Simulation summary

formula & space group & case & experimental value & method & result \\
\hline
Pb2ZrTiO6 & Pmm2, no. 25 & +1% biaxial strain parallel to (001) & - & PBEsol & distance from Pb to its farthest first-shell neighbor 2.932 angstrom; (001) out-of-plane strain -1.416 % \\
SiO2 & Cc & +3% uniaxial strain along [010] & unstrained SiO2 (P42/mnm): optical gap 8.75 eV (single crystal, 290 K, optical absorption threshold) & RPBE & calculated lowest direct bandgap 5.622 eV \\